Simulation summary

| Compound | Space group | System | Theory | Remark | Result | measured |
|---|---|---|---|---|---|---|
| ZrPtIn | P63/mmc | - | HISS | - | DOS within ~0.2 eV of EF 0.323 states/eV per atom | - |
| GaSc2AlN4 | Pmmm | - | DFT (r2SCAN) | - | cell volume per atom 10.3 Å³ per atom | - |
| LaAgTe | P4/nmm | +0.75% uniaxial strain along [100] | DFT (r2SCAN) | - | DOS within ~0.2 eV of EF 0.223 states/eV per atom; strain-induced change in total energy 0.211 meV atom⁻¹; stress along the uniaxial loading direction (positive for tension) 0.315 GPa | - |
| Gd3AlC | Pm-3m | -2.4% biaxial strain in the (001) plane | DFT-PBEsol | - | magnetization M 4.24 Bohr magnetons per atom | - |
| Cu2NiI4 | I-42m | - | WC | - | DOS within ~0.4 eV of EF 0.732 states/eV per atom; maximum spin magnetic moment on a single atom 0.869 Bohr magnetons | - |
| Gd3ScO | Pm-3m | -1.2% biaxial strain in the (001) plane | DFT (r2SCAN) | not the ground state | lowest zone-center optical phonon frequency (negative if imaginary) 85.27 cm^-1 | - |
| InGaTe2S | Cm | - | HSE06+D3(BJ) | - | directionally averaged hole effective mass (harmonic mean) 0.357 m_e; Hill-averaged shear modulus GH 17.93 GPa; VRH Young's modulus 46.24 GPa; Γ-point frequency of the computational cell's topmost phonon branch 335.6 cm^-1; ΔH_mix relative to InGaTe3 (Cmc21) and InGaS3 (Cmc21) 59.85 meV atom⁻¹; νH 0.289 | - |
| Ti3SeO5 | P31m | - | GFN1-xTB (tight binding) | doubtful: it relaxed to a cell whose proportions differ from the given one's by over 8% | me* 3.49 m_e | - |
| CaNiSn2Ge | I4mm | - | DFT (r2SCAN) | - | DOS within ~0.2 eV of EF 0.267 states/eV per atom; polarization-averaged intraband plasma energy 3.952 eV; basal-plane Drude plasma energy ħω_p 4.053 eV; Drude plasma frequency for light polarized along c 3.742 eV; orientationally averaged ρλ figure of merit 22.64 10⁻¹⁶ Ω m²; ρλ perpendicular to the c-axis 23.18 10⁻¹⁶ Ω m² | - |
| Al3GaN4 | Pm-3m | - | hybrid DFT (HSE06) | - | calculated bandgap 3.35 eV | Al3GaN4 (alloy, P63mc): band gap 5.2 eV (film, doped, 295 K, photoluminescence) |
| CuRh2Al | Fm-3m | - | DFT (r2SCAN) | - | cell volume per atom 13.0 Å³ per atom | - |
| YLuBiO2 | I4mm | - | DFT (r2SCAN) | - | cell volume per atom 19.6 Å³ per atom | - |
| CsZn4Bi3 | P4/mmm | - | hybrid DFT (HSE06) | - | DOS within ~0.2 eV of EF 0.107 states/eV per atom; Hill-averaged shear modulus GH 10.11 GPa; VRH Young's modulus 26.50 GPa; single-crystal elastic constant C11 46.51 GPa; single-crystal elastic constant C12 20.08 GPa; single-crystal elastic constant C13 13.49 GPa | - |
| NbRu2Ga | Fm-3m | on the lattice of VRu2Ga | SevenNet-l3i5 (machine-learned potential) | - | lowest zone-center optical phonon frequency (negative if imaginary) 182.4 cm^-1 | - |
| RbCuTe | P6_3/mmc | - | BEEF-vdW | - | θD from elastic constants 194.1 K | - |
| KSrRhF6 | P312 | - | HISS | - | bulk modulus 55 GPa | - |
| LiAlO2 | I-42d | - | DFT (LDA) | - | lowest zone-center optical phonon frequency (negative if imaginary) 297.9 cm^-1 | - |
| WRuNi2 | I4/mmm | - | r²SCAN+rVV10 | - | cell volume per atom 12.4 Å³ per atom | - |
| Si5Sn | I-4m2 | - | PET-MAD-S 1.6 (machine-learned potential) | - | single-crystal elastic constant C44 56.85 GPa; νH 0.253; Vickers hardness predicted by an empirical model 6.862 GPa; polycrystalline longitudinal sound velocity 6.544 km s⁻¹; speed of sound (shear waves, polycrystal) 3.762 km s⁻¹; θD from elastic constants 441.7 K | - |
| ferroelectric lithium niobate | - | +1.2% uniaxial strain along [0001] | DFT-PBEsol | without LO-TO splitting | top zone-centre optical mode 873 cm^-1 | unstrained LiNbO3 (R-3): highest zone-centre phonon 738 cm⁻¹ (powder, Raman scattering) |
| Cs2PbZn2S4 | C2/m | - | hybrid DFT (HSE06) | - | calculated bandgap 2.34 eV | - |
| Zr3PdZn2 | P4/mmm | - | r²SCAN+D3(BJ)-ATM | - | cell volume per atom 18.2 Å³ per atom | - |
| AlIn3Sn2S2 | C2 | - | DFT (LDA) | doubtful: it includes the strain energy of another functional's geometry | formation energy -0.25 eV per atom | - |
| wurtzite zinc telluride | - | +2.4% biaxial strain in the (0001) plane | evGW0@r²SCAN | - | calculated bandgap 2.28 eV | ZnTe (P63mc): band gap 2.3 eV (nanostructure, micro-photoluminescence of single nanowires at room temperature) |